Computed values

| compound | space group | case | observed | theory | remark | result |
|---|---|---|---|---|---|---|
| tetragonal Nb3Ge | P42/n | nonmagnetic calculation | - | DFT (r2SCAN) | - | bulk modulus B0 185 GPa |
| orthorhombic SrLaIn | Pnma | nonmagnetic calculation | - | DFT (r2SCAN) | - | mass density 5.40 g/cm³; cohesive energy Ec 3.21 eV atom⁻¹; N(EF) 0.095 per eV per atom |
| rhombohedral BiFeO3 | - | - | ordered moment 3.75 μB (R3c, for Fe); BiFeO3 (rhombohedral, R3c): saturation magnetisation 0.00616 T (film, weak ferromagnetism, from M-H loop) | DFT (r2SCAN) | - | maximum local moment m_max 3.75 μB; net magnetization 0.00 T; energy of the lowest non-ferromagnetic order relative to the ferromagnetic state -280 meV per magnetic atom |
| orthorhombic ScTi2N | Cmmm | - | - | DFT (r2SCAN) | - | magnetization M 0.00 μB per atom |
| cubic ZrAgIn | F-43m | - | - | DFT (r2SCAN) | - | relative total energy ΔE of the ZrBeSi-type polymorph -85 meV/atom |
| thortveitite-type Cd2V2O7 | - | - | - | the RPA on formation and cohesion (on r²SCAN's orbitals) | - | energy of formation from the elements within the RPA -2.02 eV atom⁻¹ |
| MnZnGe | P4/nmm | - | - | DFT (r2SCAN) | the magnetic order is undecided | magnetization M 0.00 μB per atom |
| Hg2Cd2ZnTe5 | C2 | - | - | r²SCAN+rVV10 | - | modulus of rigidity 15 GPa; Young's modulus 41 GPa |
| perovskite Ti3AlC | - | - | - | DFT (r2SCAN) | - | formation enthalpy -0.67 eV atom⁻¹ |
| rhombohedral HgAl2Sb2O7 | R32 | - | - | DFT (r2SCAN) | - | magnetization M 0.00 μB per atom |
| monoclinic KY5S8 | C2/m | (001) facet | - | DFT (r2SCAN) | - | surface energy σ 0.48 J/m2 |
| FeB-type YNi | Pnma | - | volume 20.34 Å³/atom (diffraction) | DFT (r2SCAN) | - | volume 20.1 Å³ per atom |